TiSnO$_4$ (titanium tin oxide) (I$\bar{4}$m2) by DFT-r2SCAN -> theoretical smallest direct gap 3.218 eV
MgHgI$_4$ (magnesium mercury iodide) (P2$_1$/m) by PBE+D3(BJ) -> formation energy -0.92 eV/atom
VHfTa$_2$Ti$_4$Si$_8$ (Cmmm) by vdW-DF -> cell volume per atom 15.9 Å^3/atom
Al$_3$GaO$_6$ (aluminum gallium oxide) (Cm), neutral Al-site vacancy (site 2 of 3), 30 atoms per supercell by r²SCAN+D3(BJ)-ATM -> theoretical largest gap near E$_F$ 3.364 eV, theoretical gap between the highest occupied and lowest unoccupied levels 0.560 eV [experiment: Al3GaO6 (alloy, R-3c): band gap = 7.88 eV (film, XPS energy-loss onset)]
In$_8$Te$_2$Se$_3$S$_3$ (P3m1) by PBE+D3(BJ) -> formation energy -0.45 eV/atom
Sc4InN5 (R-3m) by MS2 (remark: doubtful: it includes the strain energy of another functional's geometry) -> formation energy -1.60 eV/atom
Al$_2$Ga$_2$PAs$_3$ (P$\bar{4}$m2), Se replacing P, 1-in-4 replacement by DFT-r2SCAN -> unit cell dimension a 4.006 Å, cell parameter along the c axis 11.18 Å, ⟨d⟩ from the doped site to its 4 NNs 2.549 Å, per-atom volume change ΔV/V$_0$ 0.986 %
intermetallic La$_2$ZnHg (Fm$\bar{3}$m) by DFT-PBE -> average DOS within approximately ±0.4 eV of the Fermi level 1.075 states/eV per atom, unscreened plasma energy averaged over polarisation directions 4.208 eV, direction-averaged resistivity scaling figure of merit (ρ$_{0λ}$) 12.63 10⁻¹⁶ Ω m², energy relative to the composition-weighted average of LaZn and LaHg in their Pm$\bar{3}$m forms 15.48 meV per atom
ThSi2-type BaGe$_2$(110) slab (I4$_1$/amd), 10.0 Å slab by DFT-PBEsol -> surface energy per unit area 0.60 J/m^2
Fe2SeTe (P-6m2), (11-20) surface, 3.9 Å film by DFT-PBEsol -> surface energy per unit area 0.49 J/m^2
TaWN$_2$ (tantalum tungsten nitride) (Imm2), neutral W-site vacancy, 32 atoms per supercell by DFT-PBE -> average DOS within approximately ±0.4 eV of the Fermi level 0.231 states/eV per atom
YSc$_2$In$_2$N$_5$ (yttrium scandium indium nitride) (I4mm), (110) surface plane, 9.4 Å slab by DFT-PBE -> surface energy per unit area 0.81 J/m^2
Al$_3$GaP$_4$ (aluminum gallium phosphide) (P$\bar{4}$3m) by PBE+D3 -> cell volume per atom 20.8 Å^3/atom
HfTaN$_2$ (hafnium tantalum nitride) (P$\bar{6}$m2), neutral N interstitial, 36 atoms per supercell by SCAN -> average DOS within approximately ±0.4 eV of the Fermi level 0.284 states/eV per atom
WMoSe4 (P-6m2), Bi substituting for Se (next to 3 W), 1 in 16 by DFT (LDA) (remark: doubtful) -> cell spin magnetic moment 0.001 μ_B, max. atomic spin moment m$_s$ 0.000 μ_B
α-CTa$_2$(11$\bar{2}$0) slab (P$\bar{3}$m1), 4.6 Å slab by DFT-r2SCAN -> theoretical energy gap 0.00 eV [experiment: bulk CTa2 (P-3m1): band gap = 0 eV (a metal, no gap)]
α-AlLiO$_2$(11$\bar{2}$0) slab (R$\bar{3}$m), 8.4 Å slab by DFT-PBE -> ionization potential 5.79 eV
Nowotny–Juza ZnLiAs by PBEsol+D3 -> cell volume per atom 16.6 Å^3/atom
TaNbMo2As8 (Cm) by DFT-PBEsol -> formation energy -0.43 eV/atom
rock-salt LaTe (Fm-3m) by PET-OMat-S (machine-learned potential) -> formation energy -1.60 eV/atom [experiment: formation enthalpy = -279.2 kJ/mol (298 K, Knudsen effusion mass spectrometry)]
AlCuSi$_2$O$_6$ (C2/c), Ge replacing Al, 1-in-4 replacement by DFT-PBEsol -> unit cell dimension a 10.91 Å, lattice constant b 10.87 Å, cell parameter along the c axis 5.321 Å, ⟨d⟩ from the doped site to its 4 NNs 1.910 Å, per-atom volume change ΔV/V$_0$ -0.223 %
SnSi3 (R3m), Ga substituting for Sn, 1 in 7 by mBJ -> theoretical largest gap near E$_F$ 0.541 eV, theoretical gap between the highest occupied and lowest unoccupied levels 0.000 eV
ScZnInO$_4$ (scandium zinc indium oxide) (R3m), (11$\bar{2}$0) surface plane, 8.5 Å slab by DFT-PBE -> theoretical smallest direct gap 1.977 eV
w-AlN(10$\bar{1}$0) slab, 10.8 Å slab by DFT-PBEsol -> electron affinity (EA) 3.03 eV [experiment: AlN (wurtzite, P63mc): electron affinity = 1.9 eV (298 K)]
B$_4$N$_3$P (R$\bar{3}$m), two-dimensional (2D) nanosheet, 3L by r²SCAN+D3(BJ) -> theoretical energy gap 3.13 eV
Cu2GaAlO4 (P-3m1), neutral Cu vacancy, 32-atom cell by DFT-PBE -> average outward displacement of the defect's nearest neighbors 0.055 Å, largest displacement of a host atom 0.060 Å
GeSiO4 (I41md), (110) surface, 4.3 Å film by DFT-PBEsol -> electron affinity (EA) 5.47 eV
intermetallic CoSn$_2$, (101)-oriented film, ~8 Å thick by DFT (LDA) -> workfunction 4.61 eV
TaNbAsP (Imm2) by DFT-PBEsol -> average DOS within approximately ±0.2 eV of the Fermi level 0.174 states/eV per atom, ⟨v$_F$⟩ 3.417 10⁵ m/s
Bi2OS2 (P4/nmm), sheet, 2 layers by HSEsol -> electron affinity (EA) 4.52 eV
fcc Au(111) slab, 14.2 Å slab by rSCAN (remark: doubtful: it includes the strain energy of another functional's geometry) -> surface energy per unit area 0.83 J/m^2 [experiment: Au (Fm-3m): mean surface energy = 1.4 J/m² (solid-vapor)]
intermetallic MnFePtNi$_5$ (P4/mmm) by DFT-PBEsol -> formation energy -0.12 eV/atom